Within PET-MAD-S 1.6 (machine-learned potential), monoclinic TlIn4Cl2Br3 (C2/m) is found to have a volume per atom of 34.6 Å³/atom.
orthorhombic Rb2PdSe2 (Immm) was studied in PBEsol (remark: doubtful: two programs disagree under PBEsol), where its formation energy equals -0.88 eV atom⁻¹.
rhombohedral ordered In0.4Al0.6As0.4Sb0.6 (R3m) was studied in HSE06, where its calculated direct band gap equals 0.952 eV.
Within PET-MAD-S 1.6+D3(BJ) (machine-learned potential), tetragonal BaYTe2F (P4/mmm) is found to have an isotropic shear modulus μ (Hill approximation) of 30.09 GPa, a VRH Young's modulus of 75.49 GPa, a single-crystal elastic constant C11 of 112.8 GPa, a single-crystal elastic constant C12 of 25.32 GPa, a single-crystal elastic constant C13 of 9.72 GPa and a single-crystal elastic constant C33 of 147.3 GPa.
CdHfZn4 (P6/mmm) was studied in r²SCAN+D3(BJ)-ATM, where its density of states within about 0.2 eV of the Fermi energy equals 0.274 states/eV per atom.
trigonal GeSi5C5Sn (P3m1) was studied in MS2 (remark: doubtful: it includes the strain energy of another functional's geometry), where its formation energy equals 0.23 eV atom⁻¹.
Within MACE-MPA-0 (machine-learned potential), rhombohedral Cs2CaS2O8 (R-3m) is found to have a formation energy of -2.13 eV atom⁻¹.
Sc2SnC (R-3m) was studied in PBEsol (remark: doubtful), where its ab-plane unscreened plasma frequency equals 5.560 eV, its ω_p ∥ c equals 2.009 eV and its out-of-plane (c-axis) ρλ product equals 45.32 10⁻¹⁶ Ω m².
Within r2SCAN, tetragonal Y2SiS (P4/mmm) is found to have a density of states within about 0.2 eV of the Fermi energy of 0.166 states/eV per atom and an average v_F of 6.006 10⁵ m/s.
monoclinic Sb3InSe2S2Te2 (Cm) was studied in r²SCAN+D3(BJ)+SOC, where its conduction-band effective mass equals 0.17 m₀.
Within PBEsol, Ag2CdGeSe2Te2 (C2) (-1% uniaxial strain along [010]) (remark: doubtful: the gap is so narrow that the bands may be crossed or inverted) is found to have a calculated direct band gap of 0.094 eV.
Within PBEsol, cubic YScIrNi (F-43m) is found to have a single-crystal elastic constant C44 of 48.01 GPa, a direction-averaged Drude plasma frequency of 5.403 eV, a ρ_0λ averaged over transport directions of 10.27 10⁻¹⁶ Ω m², a ν_VRH of 0.355, a polycrystalline longitudinal elastic wave velocity v_l of 4.522 km s⁻¹ and an aggregate shear-wave velocity V_S of 2.144 km s⁻¹.
Within LDA+U, rhombohedral CsErS2 (R-3m) (+2.4% biaxial strain parallel to (0001)) is found to have a max. atomic spin moment m_s of 2.908 Bohr magnetons.
cubic MnNi2 (Fd-3m) was studied in LDA (remark: not the ground state), where its volume per atom equals 11.2 Å³/atom.
tetragonal KNa2BP2 (I4/mmm) was studied in HSE06, where its calculated direct band gap equals 2.465 eV.
Within WC, wurtzite ZnTe (P63mc) is found to have a volume per atom of 27.7 Å³/atom. As measured, it has a volume of 27.59 Å³/atom (diffraction).
Within HSE06, trigonal ordered Sn1.5Si1.5C (P3m1) is found to have a volume per atom of 18.2 Å³/atom.
rhombohedral InSbO3 (R3m) (1.5 GPa) was studied in LDA, where its lowest Γ-point phonon frequency excluding acoustic modes (imaginary reported as negative) equals 129.3 cm-1, its mean electronic dielectric constant ε_∞ equals 4.619, its long-wavelength refractive index n_∞ averaged over polarisation directions equals 2.149 and its signed birefringence (n_ε − n_ω) equals -0.088.
Within r2SCAN, monoclinic ordered LaTa0.5Nb0.5Se4 (C2) (remark: without LO-TO splitting) is found to have an ω_max(Γ) of 271 cm-1.
Within BEEF-vdW, trigonal MgO (P3m1) is found to have a calculated band-gap energy of 3.62 eV. In the lab, MgO (Fm-3m) shows a band gap of 7.7 eV (direct, optical).
Within PBEsol, AgAlTe2 (Pmn21) (+0.8% biaxial strain in the (100) plane) is found to have a volume per atom of 30.4 Å³/atom. In experiments on unstrained AgAlTe2 (I-42d), the volume is 29.31 Å³/atom (diffraction).
Within r2SCAN, B19 NbPt is found to have a lowest Γ-point phonon frequency excluding acoustic modes (imaginary reported as negative) of 83.17 cm-1.
Within PBEsol, hexagonal Ba2Ga3Si (P-6m2) is found to have a volume per atom of 26.9 Å³/atom.
monoclinic ordered AgInTe0.5Se1.5 (C2) was studied in PET-OMAD-S+D3(BJ) (machine-learned potential), where its formation energy equals -0.23 eV atom⁻¹.